Calculated properties

HfZrSi2O8 (space group I-4, #82), on the lattice of HfZrGe2O8 by HSE06 -> calculated minimum direct energy gap 5.878 eV
ScAlN2 (space group P3m1) by r²SCAN -> calculated minimum direct energy gap 3.560 eV
Na6O2BrI (space group P4/mmm, #123), -0.5% biaxial strain in the (100) plane by rSCAN -> calculated minimum direct energy gap 2.471 eV
MgZn2Te3 (space group Cm, #8), +3% uniaxial strain along [100], other dimensions held by PBEsol -> calculated minimum direct energy gap 1.135 eV
cubic SrTiO3, -3% uniaxial strain along [001], other dimensions held by GW (G₀W₀@LDA) -> calculated minimum direct energy gap 3.771 eV [experiment: unstrained SrTiO3 (cubic perovskite, Pm-3m): smallest direct gap 3.75 eV]
PbMg5S3Se3 (space group Cm), at 2 GPa by HSE06@PBE -> calculated minimum direct energy gap 3.158 eV
Si2N2O (space group Cmc2_1, #36), -1.5% biaxial strain in the (001) plane by HSE06@PBE -> calculated minimum direct energy gap 6.749 eV
PbBr2 (space group Cmce, #64), +1% biaxial strain in the (001) plane by rev-vdW-DF2 -> calculated minimum direct energy gap 2.483 eV [experiment: unstrained PbBr2 (Pnma): band gap 4.1 eV (8 K, two-photon excitation spectroscopy)]
ordered Sn0.75Si0.25O2 (space group C2/m, #12), +1% biaxial strain in the (001) plane, other dimensions held by PBE -> calculated minimum direct energy gap 1.030 eV
BaCaZr2O6 (space group Pm, #6) by revPBE -> calculated minimum direct energy gap 3.320 eV
C3Si (space group P-4m2, #115) by GW (G₀W₀@PBE) -> calculated minimum direct energy gap 2.856 eV
Zn7S4Se3 (space group R3m, #160), R3m order with 43% unlike pairs by PBEsol -> calculated minimum direct energy gap 1.442 eV
ordered Bi2S1.5Te1.5, nanosheet by HSE06 -> calculated minimum direct energy gap 1.883 eV
rutile GeO2 (space group P4_2/mnm, #136) by LDA -> calculated minimum direct energy gap 1.101 eV [experiment: band gap 4.68 eV (rutile)]
h-BN (space group P6_3/mmc, #194), -1.2% uniaxial strain along [11-20] by B3LYP -> calculated minimum direct energy gap 5.256 eV [experiment: BN (hexagonal layered, P63/mmc): smallest direct gap 6.36 eV (film, 300 K, photocurrent excitation spectroscopy)]
SnSi2 (space group I-4m2), -0.8% biaxial strain in the (110) plane by r²SCAN -> calculated minimum direct energy gap 0.390 eV
NaCl, on the lattice of NaBr by GW (G₀W₀@LDA) -> calculated minimum direct energy gap 7.477 eV [experiment: unstrained NaCl (NaCl structure, Fm-3m): band gap 8.6 eV]
ordered Sb2Se1.5Te1.5 (space group Pm, #6), -2% uniaxial strain along [100] by PBE+D3(BJ) -> calculated minimum direct energy gap 0.461 eV
YSc4In3N8 (space group Pm, #6), -2% biaxial strain in the (001) plane by PBE -> calculated minimum direct energy gap 1.130 eV
Cs2SnGeBr6 (space group P4/m, #83), +1.6% biaxial strain in the (100) plane by LDA -> calculated minimum direct energy gap 0.273 eV [experiment: unstrained Cs2SnGeBr6 (alloy, Pm-3m): band gap 1.9 eV (diffuse reflectance)]
Cu3TeS3Cl (space group R3m, #160), +1.6% biaxial strain in the (0001) plane, other dimensions held by HSE06 -> calculated minimum direct energy gap 1.822 eV
Li2CdSiO4 (space group C2/m, #12) by PBE -> calculated minimum direct energy gap 2.592 eV
H4SnN2F2 (space group C2/m) by r2SCAN+D3(BJ) -> calculated minimum direct energy gap 3.883 eV
ordered Ge1.5Si1.5N4 (space group C2, #5), +1% biaxial strain in the (010) plane by PBE -> calculated minimum direct energy gap 2.733 eV